{"compound": "Sn3C3Pb2", "space_group": "R3m", "method": "PBEsol", "volume per atom [Å^3/atom]": 21}
{"compound": "Al4PAs3", "space_group": "I-42m", "method": "GFN1-xTB (tight binding)", "volume per atom [Å^3/atom]": 22}
{"compound": "AlTlF4", "space_group": "P4/mmm", "method": "BEEF-vdW", "volume per atom [Å^3/atom]": 15, "experiment": "volume = 13.87 Å³/atom (diffraction)"}
{"compound": "Hg4Mg2Se5Te", "space_group": "P3m1", "method": "HSE06", "volume per atom [Å^3/atom]": 29}
{"compound": "K2AgAs", "space_group": "Cmcm", "method": "r²SCAN", "volume per atom [Å^3/atom]": 30, "experiment": "K2AgAs (C2221): volume = 29.86 Å³/atom (diffraction)"}
{"compound": "CdMg4Te5", "space_group": "R3m", "method": "LDA", "volume per atom [Å^3/atom]": 33}
{"compound": "CuLi4NBrCl", "space_group": "Imm2", "method": "optPBE-vdW", "volume per atom [Å^3/atom]": 17}
{"compound": "AlB2-type CrB2", "system": "+2.25% biaxial strain parallel to (11-20)", "method": "HSE06", "volume per atom [Å^3/atom]": 8, "experiment": "unstrained CrB2 (P6/mmm): volume = 7.82 Å³/atom (diffraction)"}